DFT results

formula, symmetry, functional, V/N [A^3/atom], experimental value
Zr2IrAl3, R-3m, r2SCAN, 17.0, -
GdMg7Rh2, P2/m, r2SCAN, 20.4, -
BeCo(SeO3)2, C2, r²SCAN+U, 12.8, -
MgMnSe2, I-42d, r²SCAN+rVV10, 25.3, -
LuNi2Bi, F-43m, r2SCAN, 17.8, -
AgCuS, Pnma, PBE, 18.6, "AgCuS (Pmc21): volume = 17.63 Å³/atom (120 K, diffraction)"
Al2IrO6, P42/mnm, r2SCAN, 9.5, -
Cs2Tl7I9, Fmm2, PBE, 74.3, -
Ca2LaCu, Pnma, PBE, 32.2, -
Cu2B6S3, I4122, r²SCANh, 12.5, -
Rb3LiBe4As4, Cm, r²SCAN+rVV10, 25.1, -
quadruple perovskite LaMn3Cr4O12, -, r²SCAN+U, 10.2, -